DFT results

* Al2GaP3 in Cc, monoclinic, -1.5% biaxial strain in the (001) plane: HSE06@PBE calculated E_g^dir 2.642 eV
* Ga3AlO6 in R3, rhombohedral, +1.6% biaxial strain in the (0001) plane, other dimensions held: PBEsol calculated E_g^dir 3.156 eV; vs lab value: Al0.5Ga1.5O3 (alloy, monoclinic beta, C2/m): band gap 5.15 eV (film, XPS energy loss onset)
* CoNi3W8 in Pm-3m, cubic: PBE electronic density of states near the Fermi level (within about 0.4 eV) 1.193 states/eV per atom, spin polarization around the Fermi energy -10.95 %, largest on-site spin moment 1.077 Bohr magnetons
* GaGeTaO6 in P42nm, at 7.5 GPa: PBE calculated E_g 2.13 eV